DFT results

HgZn4STe4 in R3m, +0.5% uniaxial strain along [1-100] by GGA-PBEsol -> total energy per atom referenced to zero strain 0.091 meV per atom, uniaxial normal stress (compression negative) 0.238 GPa
InAlWO₆ in P3̄1c, #163 by SCAN+rVV10 -> heat of formation -2.52 eV atom⁻¹
MgPb$_{2}$I$_{6}$ in P$\bar{3}$1m, no. 162 by rVV10 -> m$_{e}$* 0.38 m₀
MgTe in P4$_{2}$/mnm, no. 136 by sX-LDA -> calculated minimum direct band gap 2.654 eV [experiment: MgTe (F-43m): band gap = 3.5 eV (quoted in the Experimental column of Table 1)]